Computed values

Crystal  Space group  System  observed  Theory  Remark  Result
SeSn3Te2  No. 164  (0001) plane strained biaxially by -0.75%  -  WC  -  computed band gap Eg 0.00 eV
HfTi3Si4  Pm  +1.2% uniaxial strain along [001]  -  PBEsol  -  density of states N(E) averaged over approximately EF ± 0.2 eV 0.295 states/eV per atom; total energy per atom referenced to zero strain 1.124 meV atom⁻¹; uniaxial stress σ (positive in tension) 2.087 GPa
full-Heusler MnNi2Sn  -  uniaxially strained by +2% along [110]  -  PBE  -  density of states N(E) averaged over approximately EF ± 0.2 eV 0.626 states/eV per atom; ⟨vF⟩ 4.472 10⁵ m/s; spin polarization around the Fermi energy -26.55 %; maximum site-projected spin moment 3.656 μ_B
W3MoSe6Te2  Pm  -0.8% biaxial strain in the (001) plane  -  PBE+D3(BJ)  -  directionally averaged hole effective mass (harmonic mean) 1.116 m_0; total energy per atom referenced to zero strain 1.856 meV atom⁻¹; average in-plane stress (σxx + σyy)/2 (tensile > 0) -1.706 GPa
N5Nb2Ti3  No. 139  constrained to the Hf2Ti3N5 lattice  -  r2SCAN  -  mean distance to the closest neighbouring atom 2.161 angstrom; ⟨d⟩ from the Nb site to its 6 NNs 2.193 angstrom
hcp Y  P63/mmc  -  volume 33.79 Å³/atom (diffraction)  CHGNet 0.3.0 (machine-learned potential)  -  V/N 32.9 Å³ per atom
dimanganese arsenide (Mn2As)  No. 129  uniaxially strained by +1.2% along [110]  unstrained Mn2As (P4/nmm): volume 14.86 Å³/atom (diffraction)  PBEsol  -  V/N 13.2 Å³ per atom
MoSe8W3  No. 25  at p = 3 GPa  -  PBE+D3(BJ)  doubtful  electron effective mass 0.67 m_0